Computed values

Stillinger-Weber (force field) run on Zn₃Cd₂S₂Se₃ in R3m, +1% biaxial strain in the (11-20) plane finished: volume per atom = 24 Å³ per atom
r2SCAN+rVV10 run on MoN2F4 in P-1, at 4 GPa finished: volume per atom = 13 Å³ per atom
r2SCAN+D3(BJ) run on pyrochlore In₂Ge₂O₇ finished: volume per atom = 10 Å³ per atom; vs expt.: In2Ge2O7 (C2/m): volume = 12.73 Å³/atom (300 K, diffraction)
OFR2 run on AlZrY in P4/nmm finished: volume per atom = 24 Å³ per atom